Simulation summary

Ba2TiSnO6 in Fm-3m, K on Ba's site by DD-RSH-CAM (remark: further charges may be stable) => ε(0/+) − E$_v$ 1.13 eV, E$_c$ − ε(0/+) 4.45 eV
tetragonal Mn$_3$FeCo$_4$ in P4/mmm by r2SCAN with spin–orbit coupling => m$_{orb}$(Fe) for M ∥ c 0.048 μB, m$_L$(Fe) with spins along the a direction 0.047 μB
monoclinic Al$_2$Se$_5$ in C2/m, holes by HSE06 with spin–orbit coupling => thermopower at 900 K for a doping level of 1e+18 cm⁻³ 720 uV/K, thermopower at 900 K for a doping level of 1e+19 cm⁻³ 522 uV/K, thermopower at 900 K for a doping level of 1e+20 cm⁻³ 325 uV/K, thermopower at 900 K for a doping level of 1e+21 cm⁻³ 137 uV/K
rhombohedral SrHf(BO$_3$)$_2$ in R$\bar{3}$ by r²SCAN => polaron mass for holes 9.5 mₑ
orthorhombic Fr$_2$PtSb in Amm2 by r2SCAN+rVV10 => V$_{zz}$ at the Pt nucleus -33.5 ×10²¹ V/m², (V$_{xx}$ − V$_{yy}$)/V$_{zz}$ at the Pt site 0.03
ecandrewsite (ZnTiO$_3$), N dopant on an O site, at the chemical potential limit most favorable to the defect by r2SCAN with HSE06 band edges (remark: further charges may be stable) => E$_{form}$ at the VBM (q = +2) -0.54 eV
monoclinic Ca$_2$CoIrO$_6$ in P2$_1$/c by r²SCAN => Néel temperature 95 K, magnetic ordering temperature in the mean-field approximation 176 K, Curie-Weiss temperature θ$_{CW}$ -25 K
orthorhombic InVO$_4$ in Cmcm, antisite In on the vanadium sublattice, at the chemical potential limit most favorable to the defect by r2SCAN with HSE06 band edges => E$_{form}$ at the VBM (q = +4) -0.39 eV
MnCu2Au2 in C2/m by r2SCAN with spin–orbit coupling => MAE per unit volume 0.72 MJ/m³, E$_{MCA}$ 0.33 meV per magnetic atom, μ₀H_a 2.7 T
rhombohedral Sc$_4$Cu$_2$AuZn in R$\bar{3}$m by r²SCAN => V$_{zz}$ at the Au nucleus 0.52 ×10²¹ V/m², (V$_{xx}$ − V$_{yy}$)/V$_{zz}$ at the Au site 0.00
10H-SiC in P3m1, electrons by HSE06 with spin–orbit coupling => (S²σ/τ)_max at T = 300 K 9.1 ×10¹⁰ W/(m K² s), (S²σ/τ)_max at T = 600 K 26 ×10¹⁰ W/(m K² s), (S²σ/τ)_max at T = 900 K 43 ×10¹⁰ W/(m K² s)
Zr2FeCoIr2Al2 in P-4m2 by r2SCAN with spin–orbit coupling => m$_{orb}$(Co) for M ∥ c 0.033 μB, m$_L$(Co) with spins along the a direction 0.030 μB
La2IrZn in P21/m by r²SCAN => V$_{zz}$ at the Ir nucleus 21.2 ×10²¹ V/m², (V$_{xx}$ − V$_{yy}$)/V$_{zz}$ at the Ir site 0.04, Ir quadrupolar coupling constant C$_Q$ (absolute value) 417 MHz, highest zero-field quadrupole resonance frequency of the Ir nuclei 209 MHz
tetragonal Sr$_2$NiIr$_3$Si$_4$ in P$\bar{4}$m2 by r²SCAN (remark: metallic, and in good metals electrons carry most of the heat) => K/μ 3.15, speed of longitudinal sound waves 4.65 km/s, shear sound velocity 2.20 km/s, average speed of sound 2.47 km/s, characteristic Debye temperature Θ 284 K, minimum lattice thermal conductivity 0.75 W/m-K
BaBi2O5 in Cmcm, holes by r2SCAN with spin–orbit coupling (remark: The undoped crystal's own electrons and holes change the coefficient by 10 μV/K or more up to 10²⁰ per cm³ at 300 K, up to 10²¹ at 600 K and up to 10²¹ at 900 K, and the second set's often at heavier doping and lower temperature too. Those values, of which some even have their sign reversed, hang on the overlap, and on giving electrons and holes the same relaxation time. r2SCAN can close a real gap. HSE06 gives these bands no gap) => thermopower at 900 K for a doping level of 1e+18 cm⁻³ -8 uV/K, thermopower at 900 K for a doping level of 1e+19 cm⁻³ -6 uV/K
trigonal SrHgPaCl$_6$ in P$\bar{3}$1c by r2SCAN+rVV10 => V$_{zz}$ at the Hg nucleus 0.99 ×10²¹ V/m², (V$_{xx}$ − V$_{yy}$)/V$_{zz}$ at the Hg site 0.00
rhombohedral Nb$_2$Cr$_3$Mn in R$\bar{3}$m by r2SCAN with spin–orbit coupling => Mn orbital moment for magnetization along [110] -0.002 μB, local orbital moment on Nb with [1 −1 0.23] as the spin quantisation axis 0.006 μB, local orbital moment on Cr with [1 −1 0.23] as the spin quantisation axis -0.017 μB, local orbital moment on Mn with [1 −1 0.23] as the spin quantisation axis -0.003 μB
tetragonal ScCo$_2$RhC in P4/mmm by r2SCAN with spin–orbit coupling => MAE per unit volume 0.24 MJ/m³, E$_{MCA}$ 0.046 meV per magnetic atom
hexagonal WMoSe$_3$S in P$\bar{6}$m2 by r2SCAN with spin–orbit coupling => VB spin splitting 490 meV
monoclinic perovskite BiScO$_3$, electrons by HSE06 with spin–orbit coupling => maximum power factor divided by relaxation time at 600 K with a Seebeck coefficient magnitude of at least 100 μV/K 9.0 ×10¹⁰ W/(m K² s), maximum power factor divided by relaxation time at 900 K with a Seebeck coefficient magnitude of at least 100 μV/K 17 ×10¹⁰ W/(m K² s)
orthorhombic LiSrBi in Pnma by HSE06 with spin–orbit coupling => intrinsic c-axis conductivity per unit relaxation time (σ$_c$/τ) at T = 300 K 5.6e-05 ×10¹⁸ per Ω m s, intrinsic c-axis conductivity per unit relaxation time (σ$_c$/τ) at T = 600 K 0.025 ×10¹⁸ per Ω m s, intrinsic c-axis conductivity per unit relaxation time (σ$_c$/τ) at T = 900 K 0.27 ×10¹⁸ per Ω m s
PdAu in C2/m by r²SCAN => V$_{zz}$ at the Au nucleus -0.92 ×10²¹ V/m², (V$_{xx}$ − V$_{yy}$)/V$_{zz}$ at the Au site 0.82
Sr2BiV3O11 in P-1, Mn on V's site, site 2i at 0.14 0.11 0.84, in the growth that favours it most by r2SCAN with HSE06 band edges => E$_{form}$ at the VBM (q = +2) -1.31 eV, E$_{form}$ at the VBM (q = +1) -0.35 eV, E$_{form}$ at the VBM (q = 0) 1.19 eV, E$_{form}$ at the VBM (q = -1) 4.14 eV, E$_{form}$ at the VBM (q = -2) 7.29 eV
tetragonal Y$_2$NiIrB$_2$N$_2$ in P$\bar{4}$m2, 193Ir Mössbauer spectrum by r²SCAN => Ir quadrupole splitting 2.76 mm/s, V$_{zz}$ at the Ir nucleus 17.9 ×10²¹ V/m², (V$_{xx}$ − V$_{yy}$)/V$_{zz}$ at the Ir site 0.00
PtS4F in P-1 by r2SCAN with spin–orbit coupling => intrinsic S at T = 900 K along the principal axis with the second-largest σ -25 uV/K
YCo5Ga7 in Imm2 by r2SCAN with spin–orbit coupling => MAE per unit volume 0.021 MJ/m³, E$_{MCA}$ 0.0047 meV per magnetic atom
CoSi$_2$(111) [Fm$\bar{3}$m]/Si(111) [Fd$\bar{3}$m] interface by r2SCAN+rVV10 (remark: this method failed a lab check: work of separation) => work per unit area to separate the interface into two free surfaces 2.91 J m⁻²
orthorhombic La$_3$Pt$_5$Si in Imma by r²SCAN => V$_{zz}$ at the Si nucleus 0.39 ×10²¹ V/m², (V$_{xx}$ − V$_{yy}$)/V$_{zz}$ at the Si site 0.35
monoclinic Gd$_4$BC$_2$Br$_3$ in P2$_1$/m by r²SCAN => Curie-Weiss temperature θ$_{CW}$ 79 K
tetragonal LaAuO in P4/nmm, F dopant on an O site, at the chemical potential limit most favorable to the defect by r2SCAN with HSE06 band edges (remark: further charges may be stable; The perfect crystal gains by a distortion that a defect or a carrier set off in another calculation, so it is probably unstable at 0 K, and these numbers are for the undistorted form; Its formation energy is below zero at every Fermi level, so either the crystal takes up this defect in bulk, or a competing phase that would limit it isn't listed) => E$_{form}$ at the VBM (q = +1) -0.58 eV, E$_{form}$ at the VBM (q = 0) -0.21 eV
orthorhombic RbCuZrS$_3$ in Cmcm, geometry optimized with r2SCAN by G₀W₀@r2SCAN, plus r2SCAN's shift by spin-orbit coupling => computed minimum direct energy gap 1.72 eV [experiment: band gap = 1.44 eV (diffuse reflectance)]
monoclinic In$_5$Ga$_6$ in C2/m by r²SCAN => energy above hull (E$_{hull}$) 75 meV atom⁻¹